Computed values

We ran r2SCAN on La3AsS (No. 11) and found that its cell volume per atom is 29.7 Å³ per atom.

When Ir2Rh4Al3Ga3 (No. 47) is calculated with PET-OMat-S (machine-learned potential), the cell volume per atom is 13.8 Å³ per atom.

We ran PBEsol on Rb2CoF4 (No. 139) (-1% uniaxial strain along [110]) and found that its cell volume per atom is 16.2 Å³ per atom.

We ran optB88-vdW on Al2GeSe (No. 122) (-1.6% biaxial strain in the (001) plane) and found that its cell volume per atom is 24.5 Å³ per atom.

When ScP (No. 194) is calculated with OFR2, the cell volume per atom is 19.1 Å³ per atom. In experiments on ScP (Fm-3m), the volume is 18.74 Å³/atom (diffraction).

When RbNiO6I (No. 149) (at 1.5 GPa) is calculated with r2SCAN, the cell volume per atom is 14.9 Å³ per atom.

We ran MACE-MPA-0 (machine-learned potential) on ZnInGeAs3 (No. 8) (-1.5% biaxial strain in the (001) plane) and found that its cell volume per atom is 25.2 Å³ per atom.

We ran PET-MAD-S 1.6 (machine-learned potential) on MgSn2CdTe4 (No. 10) and found that its cell volume per atom is 29.9 Å³ per atom.